Co<sub>2</sub>SbAsS<sub>2</sub> in No. 4, +3% uniaxial deformation along [001], cell otherwise fixed by HSE06 -> calculated band-gap energy 1.45 eV
Pb2GeSi7 in R3m by PBEsol+SOC -> calculated band-gap energy 0.00 eV
LaGa<sub>6</sub>Si in No. 123 by HSE06 -> calculated band-gap energy 0.00 eV
Ga<sub>4</sub>BP<sub>4</sub>Sb in No. 160, P = 12 GPa by OFR2 -> calculated band-gap energy 0.00 eV
Sr<sub>2</sub>PdLiN in No. 123 by HSE12 (remark: doubtful) -> calculated band-gap energy 0.37 eV
KHg2AlS4 in I222 by HSE06 -> calculated band-gap energy 2.70 eV
KAuSe<sub>2</sub>O<sub>8</sub> in No. 2 by PBE0 -> calculated band-gap energy 4.62 eV
BaAg<sub>2</sub>AlS<sub>4</sub> in No. 23 by vdW-DF-C09 -> calculated band-gap energy 0.00 eV
Li<sub>5</sub>CdCu<sub>4</sub> in No. 65 by HISS -> calculated band-gap energy 0.00 eV
CaPd<sub>2</sub>As<sub>2</sub>P<sub>2</sub> in No. 71 by HSE06 -> calculated band-gap energy 0.00 eV
HfNbTi<sub>2</sub>C<sub>4</sub> in No. 25 by r2SCAN -> calculated band-gap energy 0.00 eV
AgCu<sub>2</sub>SbTe<sub>4</sub> in No. 121, cell parameters taken from AgCu<sub>2</sub>AsTe<sub>4</sub> by HSE06 (remark: doubtful) -> calculated band-gap energy 0.29 eV
MgZrN<sub>2</sub> in No. 166 by HSE06 -> calculated band-gap energy 2.01 eV
Ge<sub>3</sub>N<sub>4</sub> in No. 159, +2.4% uniaxial deformation along [11-20], cell otherwise fixed by PBEsol0 -> calculated band-gap energy 4.17 eV
1T-TiSe2 in P-3m1 by r2SCAN+rVV10 -> calculated band-gap energy 0.00 eV; vs lab value: band gap 0.07 eV
Cu<sub>2</sub>Al in No. 12 by r2SCAN -> calculated band-gap energy 0.00 eV